Computed values

| Compound | Space group | System | measured | Theory | Remark | Computed lowest direct bandgap [eV] |
|---|---|---|---|---|---|---|
| trigonal TiSi3O8 | P3m1 | - | - | HSE | - | 6.175 |
| trigonal MoWS2Te2 | P3m1 | - | - | PBE+D3(BJ) | doubtful: the gap is so narrow that the bands may be crossed or inverted | 1.319 |
| CuPt-ordered InGaP2 | R3m | +3% biaxial strain in the (0001) plane, other dimensions held | unstrained Ga0.5In0.5P (CuPt-ordered, R3m): band gap 1.85 eV (298 K, ordered alloy, smallest gap observed) | HSE06@PBE | - | 1.060 |
| rhombohedral Cu3NaO2 | R-3m | - | - | GGA-PBEsol | - | 1.283 |
| cubic TiCaO3 | Pm-3m | lattice fixed to that of PbTiO3 | unstrained TiCaO3 (orthorhombic perovskite, Pnma): smallest direct gap 3.5 eV (Gamma-Gamma, approximate) | r²SCAN | - | 2.683 |
| hexagonal Mo3WSe8 | P-6m2 | - | - | DFT-LDA | - | 1.185 |
| CdHfSi2O7 | C2 | - | - | r²SCAN | - | 4.306 |
| trigonal GeSi5 | P3m1 | - | - | r²SCAN | - | 1.759 |
| tetragonal HfSrO3 | - | -1.5% equibiaxial strain in (001) | HfSrO3 (Pnma): band gap 6.1 eV (film, spectroscopic ellipsometry) | HSEsol | - | 5.686 |
| rutile SnO2 | P42/mnm | - | band gap 3.8 eV (rutile, powder, UV-vis-NIR diffuse reflectance) | DFT-LDA | - | 0.612 |
| alpha-CdP2 | - | - | CdP2 (P43212): band gap 2.02 eV (single crystal, 293 K) | GGA-PBEsol | - | 1.673 |
| tetragonal SrO2 | I4/mmm | - | - | DFT-LDA | - | 2.585 |